Calculated properties

GaAlN2 in P3m1, (11-20) surface, 6.3 Å film
functional: PET-OMat-S (machine-learned potential)
surface energy σ: 1.93 J m⁻²

InGaSSe in R3m, sheet, 2 layers
functional: PBE+D3
remark: doubtful
conduction band minimum below the vacuum level: 3.91 eV

Cd5S2SeTe2 in Cm, #8
functional: DFT-r2SCAN
lattice parameter a: 7.590 Å
lattice parameter b: 4.382 Å
lattice constant c: 18.11 Å

GeTiO4 in Pmmm, #47
functional: DFT-PBEsol
Voigt–Reuss–Hill shear modulus: 118.9 GPa
VRH-averaged elastic modulus E: 303.3 GPa

Th8CdCu3 in P422, #89
functional: SevenNet-0 (machine-learned potential)
enthalpy of formation: -0.08 eV per atom

ZnSe (zinc selenide) in P4/nmm, #129
functional: PET-OMAD-S+D3(BJ) (machine-learned potential)
volume: 19.9 Å³/atom
measured: ZnSe (F-43m): volume = 22.55 Å³/atom (diffraction)

(110)-oriented cubic gallium phosphide surface, 7.8 Å film
functional: DFT-PBEsol
ionisation energy: 5.39 eV
measured: ionisation energy = 5.95 eV ((110) face)

BaCd2CTe in P3m1
functional: DFT-r2SCAN
remark: doubtful: the gap is so narrow that the bands may be inverted
average electron effective mass: 0.06 mₑ

(100)-oriented WMoSi4 surface in C2/m, #12, 15.8 Å film
functional: DFT-PBE
average distance from each atom to its closest neighbor: 2.577 Å
slab thickness d between the centres of the outermost atoms: 14.25 Å
minimum nearest-neighbour distance: 2.527 Å

NbP in I41md
functional: DFT-PBE
remark: doubtful
calculated highest occupied to lowest unoccupied eigenvalue gap: 0.073 eV

(10-10)-oriented ScInN2 surface in R-3m, #166, 3.8 Å film
functional: DFT-PBE
surface energy σ: 1.53 J m⁻²

(010)-oriented Cd3Zn2Se4Te surface in Cm, #8, 6.5 Å film
functional: SCAN
ionisation energy: 5.83 eV

(110)-oriented BaCuInH6 surface in F-43m, #216, 8.1 Å film
functional: DFT-PBEsol
WF: 3.81 eV

andalusite (Al2SiO5), neutral V_O (site 1 of 4), 32-atom cell, from the pure elements
functional: SevenNet-0 (machine-learned potential)
ΔEf: 6.35 eV

HfZr2N3 in Immm, (001) surface, 14.4 Å film
functional: DFT-PBEsol
surface energy σ: 2.82 J m⁻²

Ca2SnO4 (calcium orthostannate) in Pbam, #55
functional: HSE06@PBE
calculated minimum direct band gap: 4.543 eV
measured: band gap = 5.05 eV

Cu2NI in I-4m2, #119
functional: DFT (LDA)
DOS within ~0.4 eV of EF: 0.601 states/eV per atom

Cs3RbBr2I2 in R-3m, #166, neutral V_Br, 32-atom cell
functional: DFT-PBEsol
mean outward NN displacement Δr around the defect: 0.053 Å
maximum atomic displacement in the host lattice: 0.062 Å

(11-20)-oriented In2NAs surface in P3m1, #156, 3.9 Å film
functional: DFT-PBEsol
conduction band minimum below the vacuum level: 3.78 eV

WMo in Cmmm, (010) surface, 6.7 Å film
functional: DFT-PBEsol
WF: 4.82 eV

Ni2CuAl3 in Cmmm, #65, neutral Ni_Cu, 24-atom cell, from the pure elements
functional: DFT-PBE
remark: doubtful: it includes the strain energy of another functional's geometry
ΔEf: -0.97 eV

B4P3N in P-43m
functional: SevenNet-l3i5 (machine-learned potential)
enthalpy of formation: -0.30 eV per atom

(11-20)-oriented NaSnS2 surface in R-3m, #166, 3.8 Å film
functional: DFT-PBEsol
surface energy σ: 0.37 J m⁻²

Hg2SeTe in P3m1, (11-20) surface, 6.9 Å film
functional: DFT-PBE
conduction band minimum below the vacuum level: 4.35 eV